DFT results

1. ordered Mg0.5Zn0.5O (space group P3m1), (10-10) plane strained biaxially by -1%: GGA-PBEsol theoretical energy band gap 1.64 eV [lab value: Mg0.5Zn0.5O (alloy): band gap 4.5 eV (film, metastable solid solution)]
2. Fe2PtNi9 (space group Cmmm): PET-OMat-S (machine-learned potential) bulk modulus 188 GPa
3. InGaAl3P5 (space group Imm2), +2.4% biaxial strain in the (010) plane, other dimensions held: PBE+D4 theoretical lowest direct band-gap energy E_dir 1.392 eV
4. ε-FeSi, (001) plane strained biaxially by -0.8%: SevenNet-l3i5 (machine-learned potential) lowest optical phonon frequency at Γ (imaginary shown as negative) 140.1 cm^-1
5. In2AlAs2Sb (space group Imm2), -1.2% strain applied along the [001] axis: PET-OMAD-S (machine-learned potential) cell volume per atom 28.3 Å3/atom
6. PbGeF2I2 (space group R-3m): rev-vdW-DF2 theoretical lowest direct band-gap energy E_dir 2.067 eV
7. Ga3PAs2 (space group Imm2): GW (G0W0 from PBEsol) theoretical energy band gap 1.36 eV
8. InP, -2% strain applied along the [111] axis: PBE+D3(BJ) directionally averaged hole effective mass (harmonic mean) 0.118 mₑ, total energy per atom referenced to zero strain 3.336 meV atom⁻¹, longitudinal stress in uniaxial tension (+) or compression (−) -2.058 GPa [lab value: unstrained InP (F-43m): hole mass 0.64 m_e]
9. AuCuSnBi (space group P3m1): r2SCAN meta-GGA (remark: doubtful) Fermi velocity averaged over the Fermi surface 8.434 10⁵ m/s
10. rutile SnO2 (space group P42/mnm), +0.8% biaxial strain in the (001) plane: r2SCAN meta-GGA theoretical energy band gap 1.69 eV [lab value: unstrained SnO2 (P42/mnm): band gap 3.5 eV (approximate)]
11. Nb2TiMoO8 (space group Cm): GGA-PBEsol (remark: not the ground state) cell volume per atom 12.6 Å3/atom
12. Ba2LaIrO6 (space group R-3), +2.4% biaxial strain in the (0001) plane, other dimensions held: HSE06 hybrid DFT net spin moment 0.20 Bohr magnetons per atom
13. LiRuN (space group P6_3mc): GGA-PBEsol lowest optical phonon frequency at Γ (imaginary shown as negative) 51.33 cm^-1
14. Ag4ClI3 (space group P3m1): PET-MAD-S 1.6+D3(BJ) (machine-learned potential) lowest optical phonon frequency at Γ (imaginary shown as negative) 16.38 cm^-1
15. MgGeO3 (space group P4mm): PBE+D3(BJ) theoretical lowest direct band-gap energy E_dir 2.413 eV [lab value: MgGeO3 (Pbca): optical gap 5.68 eV (polycrystal, 295 K, diffuse reflectance)]
16. As (space group C2/m): r2SCAN meta-GGA (remark: doubtful: it includes the strain energy of another functional's geometry) energy difference ΔE with respect to the Pm-3m phase 3.58 meV atom⁻¹
17. GeSe2, ultrathin sheet: r2SCAN meta-GGA VBM depth below vacuum 5.92 eV
18. In5P4As (space group I-4m2), +1.5% biaxial strain in the (001) plane: GGA-PBE lattice parameter a 4.313 Å, unit-cell edge length c 29.50 Å, ρ_calc 4.679 g/cm^3, mean nearest-neighbour (NN) spacing 2.606 Å, shortest In–X distance (X in the first shell) 2.599 Å, largest In–ligand distance in the first coordination shell 2.662 Å
19. Er3Ni6Ga2 (space group Im-3m): GGA-PBE heat of formation -0.57 eV/atom
20. ZrNbO4 (space group P-4m2), +0.75% biaxial strain in the (001) plane: r2SCAN meta-GGA lattice parameter a 3.602 Å, unit-cell edge length c 5.110 Å, ρ_calc 6.215 g/cm^3, mean nearest-neighbour (NN) spacing 2.061 Å, shortest Zr–X distance (X in the first shell) 2.076 Å, largest Zr–ligand distance in the first coordination shell 2.076 Å
21. Pb2ZnTe3 (space group I-4m2), constrained to the Cd2ZnTe3 lattice: GGA-PBEsol (remark: doubtful) density of states within about 0.2 eV of the Fermi energy 0.143 states/eV per atom
22. K2Li2AsBr (space group R3m): GGA-PBEsol theoretical energy band gap 0.32 eV
23. GaSc5N6 (space group Amm2), (001) plane strained biaxially by -1%: GGA-PBEsol theoretical lowest direct band-gap energy E_dir 1.491 eV
24. Al2O3 (space group R-3), uniaxial ε_[0001] = +2%, ε⊥ = 0: GGA-PBEsol mean nearest-neighbour (NN) spacing 1.862 Å, shortest O–X distance (X in the first shell) 1.844 Å, largest O–ligand distance in the first coordination shell 2.008 Å